Computed values

trigonal Co$_{8}$O$_{9}$ [P$\bar{3}$1m, No. 162]; r²SCAN+U; density 6.07 g/cc
rhombohedral CaB$_{2}$C [R$\bar{3}$m, No. 166]; r2SCAN; enthalpy of formation -0.3 eV/atom
orthorhombic KFe$_{4}$Pa$_{3}$O$_{12}$ [Amm2, No. 38]; r²SCAN+U; magnetic moment 0.0 Bohr magnetons per atom
tetragonal Nb$_{2}$B$_{3}$ [P4/mbm, No. 127]; PBE; atomic volume 12 Å3/atom
monoclinic Ga$_{2}$ZrBr$_{6}$ [P2$_{1}$/c, No. 14]; HSE06; computed direct gap E$_{g}$^dir 2.83 eV
orthorhombic ZrTaCoB$_{6}$ [Pmma, No. 51]; r2SCAN; magnetic moment 0.0 Bohr magnetons per atom
tetragonal Mn$_{2}$O(SO$_{4}$) [I4$_{1}$/amd, No. 141]; r²SCAN+U; enthalpy of formation -1.8 eV/atom
orthorhombic BaBiO$_{2}$Cl [Cmcm, No. 63]; HSE06+D3; computed band-gap energy 4.4 eV; vs experiment: band gap 3.71 eV (powder, UV-vis diffuse reflectance)
tetragonal Ca$_{7}$Sb$_{3}$ON [I4mm, No. 107]; r²SCAN+rVV10; density 3.86 g/cc; energy above the lowest-energy combination of other phases 14 meV per atom; cohesion energy 4.27 eV/atom
tetragonal ordered MnTe$_{0.75}$Se$_{0.25}$ [I$\bar{4}$2m, No. 121]; r2SCAN; enthalpy of formation -0.7 eV/atom
CuHgSbSe2S [Cmc21]; r²SCAN+rVV10; enthalpy of formation -0.2 eV/atom
cubic GeF$_{3}$ [Fm$\bar{3}$m, No. 225]; HSE06; computed band-gap energy 5.3 eV
rhombohedral LuTaCS [R3m, No. 160]; PBE; magnetic moment 0.0 Bohr magnetons per atom
Ag2PdCl6 [P-31m]; DD-r²SCANH with spin-orbit coupling; difference between the lowest direct and fundamental band gaps (E$_{dir}$ − E$_{g}$) in DD-r2SCANH 0.29 eV
AgMo$_{6}$S$_{8}$ Chevrel phase; linear response in PBEsol; electron-phonon coupling constant λ 0.78
B2 HoMg; PBE; atomic volume 27 Å3/atom; vs experiment: volume 26.54 Å³/atom (diffraction)
orthorhombic LuIrGe [Pnma, No. 62]; PBE; atomic volume 18 Å3/atom; vs experiment: volume 17.65 Å³/atom (diffraction)
orthorhombic LaZrAs$_{4}$ [Pmn2$_{1}$, No. 31]; r2SCAN; magnetic moment 0.0 Bohr magnetons per atom
GaSi2Se [P-3m1]; PBE; atomic volume 25 Å3/atom
triclinic Li$_{2}$Hf$_{3}$O$_{7}$ [P$\bar{1}$, No. 2]; HSE06; enthalpy of formation -3.2 eV/atom
hexagonal CsZr$_{2}$AsTe$_{2}$ [P6$_{3}$/mmc, No. 194], treated as non-magnetic; r2SCAN; density 6.11 g/cc; cohesion energy 4.48 eV/atom; DOS at E$_{F}$ 0.31 per eV per atom
monoclinic Zn$_{3}$Fe$_{3}$O$_{8}$ [C2/m, No. 12]; r²SCAN+U; enthalpy of formation -1.6 eV/atom
trigonal silver bismuth diselenide [P$\bar{3}$m1, No. 164]; r2SCAN; electronic part of the relative permittivity at the r²SCAN level 17.73
PbIF [P4/nmm]; PBE; density 6.39 g/cc; energy above the lowest-energy combination of other phases 18 meV per atom; cohesion energy 3.31 eV/atom